We ran r2SCAN+rVV10 on rhombohedral InSeCl (indium selenochloride) (No. 160) and found that its average volume per atom is 27 Å³ per atom. When orthorhombic LiTlCr2S4 (No. 74) is calculated with DFT (PBE), the average volume per atom is 19 Å³ per atom. We ran r2SCAN meta-GGA on Hf3CoB2 (Amm2) and found that its average volume per atom is 14 Å³ per atom. When S3O4F6 (P1) is calculated with r2SCAN+D4, the average volume per atom is 15 Å³ per atom. When rhombohedral Sn4As3 (No. 166) is calculated with r2SCAN meta-GGA, the average volume per atom is 25 Å³ per atom. In experiments on it, the volume is 24.76 Å³/atom (diffraction). When beta-Zr2N2S is calculated with DFT (PBE), the average volume per atom is 15 Å³ per atom. When Zr2N2S (P63/mmc) is measured, the volume is 14.47 Å³/atom (diffraction). We ran r2SCAN+rVV10 on tetragonal AuF3 (auric fluoride) (No. 140) and found that its average volume per atom is 18 Å³ per atom. When orthorhombic CsBaPS4 (No. 62) is calculated with HSEsol, the average volume per atom is 28 Å³ per atom. We ran r2SCAN+U on VReBr2Cl4 (Cm) and found that its average volume per atom is 27 Å³ per atom. We ran r2SCAN meta-GGA on tetragonal Sr2LaMn2O7 (No. 107) and found that its average volume per atom is 12 Å³ per atom. When monoclinic Li2MoF5 (No. 12) is calculated with r2SCAN+U, the average volume per atom is 12 Å³ per atom. When Sm4Mg13Ni4Cd3 (Cmmm) is calculated with r2SCAN meta-GGA, the average volume per atom is 21 Å³ per atom. When Ta2Nb3As2P3 (P63/mmc) is calculated with r2SCAN meta-GGA, the average volume per atom is 17 Å³ per atom. We ran r2SCAN meta-GGA on cubic Na2LiN (No. 225) and found that its average volume per atom is 13 Å³ per atom. In experiments on Na2LiN (P6/mmm), the volume is 14.55 Å³/atom (diffraction). When cubic Ra2MgCl6 (No. 225) is calculated with r2SCAN+rVV10, the average volume per atom is 26 Å³ per atom. We ran r2SCAN+rVV10 on KLuS2 (R-3m) and found that its average volume per atom is 24 Å³ per atom. Experiment gives it a volume of 24.61 Å³/atom (301 K, diffraction). When orthorhombic Ca3Fe2O5Br2 (No. 44) is calculated with r2SCAN+rVV10, the average volume per atom is 16 Å³ per atom. When rhombohedral GeAs2Te4 (No. 166) is calculated with vdW-DF3-opt2, the average volume per atom is 28 Å³ per atom. When monoclinic GaSbCl6 (No. 9) is calculated with r2SCAN+rVV10, the average volume per atom is 33 Å³ per atom. When GaSbCl6 (P21/c) is measured, the volume is 29.48 Å³/atom (diffraction). When ScI3 (R-3) is calculated with r2SCAN+D4, the average volume per atom is 39 Å³ per atom. We ran r2SCAN meta-GGA on orthorhombic Mn3ReN4 (No. 63) and found that its average volume per atom is 10 Å³ per atom. We ran HSEsol on orthorhombic K2AgTaSe4 (No. 70) and found that its average volume per atom is 30 Å³ per atom. When orthorhombic Li2BeCl4 (No. 62) is calculated with r2SCAN0, the average volume per atom is 19 Å³ per atom. When orthorhombic Ca2IrAlP2 (No. 72) is calculated with vdW-DF3-opt2, the average volume per atom is 18 Å³ per atom. We ran DFT (PBE) on KVF3 (P63/mmc) and found that its average volume per atom is 16 Å³ per atom. Experiment gives KVF3 (Pm-3m) a volume of 14.10 Å³/atom (diffraction). We ran r2SCAN+rVV10 on tetragonal La6MgInC2 (No. 123) and found that its average volume per atom is 29 Å³ per atom. When Lu2O2Se (P-3m1) is calculated with rev-vdW-DF2, the average volume per atom is 16 Å³ per atom. We ran r2SCAN meta-GGA on cubic InI (indium monoiodide) (No. 225) and found that its average volume per atom is 42 Å³ per atom. Experimentally, InI (Cmcm) has a volume of 37.20 Å³/atom (diffraction). When MgF2·5H2O (P-1) is calculated with r2SCAN+D3, the average volume per atom is 8 Å³ per atom. We ran r2SCAN meta-GGA on monoclinic VO (vanadium(II) oxide) (No. 12) and found that its average volume per atom is 10 Å³ per atom. When VO (Fm-3m) is measured, the volume is 8.57 Å³/atom (diffraction). We ran DFT-LDA on hexagonal RuNb3S6 (No. 182) and found that its average volume per atom is 16 Å³ per atom. We ran PBE+U on cubic K3CoF6 (tripotassium hexafluorocobaltate) (No. 225) and found that its average volume per atom is 17 Å³ per atom.